First-principles data

Formula, Symmetry, Case, Theory, Remark, Result, experiment
Na2CdSTe, P3m1, -, PET-OMat-S (machine-learned potential), -, lowest optical phonon at the zone centre (negative if imaginary) 70.57 cm⁻¹, -
FeSe2I, C2/m, -, DFT-PBEsol, -, mean distance from the Se site to its 4 nearest neighbours 2.487 Å, -
Mn8Al, I4/mmm, -, PBEsol+DMFT, -, largest lasting moment of a d shell in the paramagnet 1.380 μB; largest instantaneous moment of a d shell 2.366 μB; mass enhancement of the quasiparticles 2.431, -
carbon diselenide, P-3m1, -, RPA@r2SCAN, -, energy relative to the P42/mnm structure 784.9 meV/atom, -
Pb2S3, C2/c, -, PET-OMAD-S (machine-learned potential), -, formation energy -0.4 eV/atom, -
Cu2AlGaO4, R-3m, -, HSE12s, -, lowest optical phonon at the zone centre (negative if imaginary) 58.29 cm⁻¹, -
Cu3AgZn2Si2Se8, C2, -, DFT-r2SCAN, -, hole mass (harmonic mean over directions) 0.317 m_e, -
Ir8CuAg, P4/m, -, DFT-PBEsol, -, volume 14 Å³/atom, -
H8Zn3P2O12, P2_1/c, -, DFT-r2SCAN, doubtful, hole mass (harmonic mean over directions) 5.600 m_e, -
wakefieldite (yttrium orthovanadate), -, -, DFT-PBEsol, -, elastic constant C33 316.2 GPa; elastic constant C44 45.87 GPa; Poisson's ratio (Hill average) 0.337; longitudinal speed of sound in a polycrystal 6.927 km/s; transverse speed of sound in a polycrystal 3.438 km/s; elastic Debye temperature 486.6 K, "C33 = 313.7 GPa (zircon, 300 K, ultrasonic), C44 = 48.2 GPa (zircon, 300 K, ultrasonic); YVO4 (I41/amd): Poisson's ratio = 0.33 (single crystal, Nd-doped)"
MgSc2HfO6, R-3, -, DFT-PBEsol, -, static dielectric constant 16, -
Sc2AlGaN4, Pm, at 20 GPa, DFT-r2SCAN, -, electron effective mass 0.61 m_e, -
C18H12CuS12, P-1, -, HSE06+D3(BJ), -, volume 12 Å³/atom, "volume = 12.90 Å³/atom (293 K, diffraction)"
γ′-trinickel aluminide, -, -2% biaxial strain in the (001) plane, DFT-r2SCAN, -, volume 11 Å³/atom, -
C4H5N3Se5, P-1, -, rVV10, -, lowest optical phonon at the zone centre (negative if imaginary) 28.56 cm⁻¹, -
zinc metagermanate ilmenite, -, +0.75% shear strain between [0001] and [1-100], DFT-HSE06, -, calculated band gap 4.4 eV, -
C7H5Br2NO2, P-1, +2% uniaxial strain along [010], r2SCAN+D3(BJ), doubtful, electron effective mass 6.26 m_e, -
AuTaF6, P42/mcm, -, DFT-HSE06, -, electron effective mass 0.77 m_e, -
Hg5Se4Te, P3m1, -1.5% uniaxial strain along [0001], DFT-r2SCAN, -, "energy relative to the unstrained cell 1.281 meV/atom; uniaxial stress, positive in tension -0.865 GPa", -
C30H12O4, P-1, at 4 GPa, optB86b-vdW, -, calculated band gap 1.3 eV, "C30H12O4 (P-1): optical gap = 2.2 eV (film, UV-vis absorption onset)"
Mn3AuN, P-4m2, -, DFT-PBEsol, -, magnetic moment 0.0 μB/atom, -
CsRb2MnO4, I-42m, at 1 GPa, AM05, -, magnetic moment 0.2 μB/atom, -
Hf2Ir2CoNiAl2, P-4m2, +2% uniaxial strain along [100], DFT-PBEsol, -, magnetic moment 0.1 μB/atom, -
Ga4Al3SbAs6, R3m, -, DFT-HSE06, -, calculated band gap 0.8 eV, -